DFT results

At the DFT (PBEsol) level, In5As4Sb in R3m (at a pressure of 1 GPa) shows a volume per atom of 28.9 Å³ per atom. At the SG4 level, Ti2Pt2NiCuAl2 in P-4m2 (-2% strain applied along the [001] axis) shows a volume per atom of 13.9 Å³ per atom. According to DFT (r2SCAN), In3Ga4SbAs6 in Cm has a volume per atom of 25.9 Å³ per atom. At the LAK level, Li2SiSe3 in Imm2 shows a volume per atom of 23.2 Å³ per atom. According to PET-OMAD-S (machine-learned potential), In2SbTe in P4/mmm has a volume per atom of 28.1 Å³ per atom. According to DFT (r2SCAN), Cu2O in P43212 (remark: doubtful) has a volume per atom of 12.8 Å³ per atom. Experimentally, Cu2O (Pn-3m) has a volume of 12.97 Å³/atom (diffraction). At the hybrid DFT (HSE06) level, RuCd2 in P4/mmm shows a volume per atom of 21.3 Å³ per atom. According to r2SCAN+rVV10, YHfSb in I4/mmm has a volume per atom of 24.7 Å³ per atom.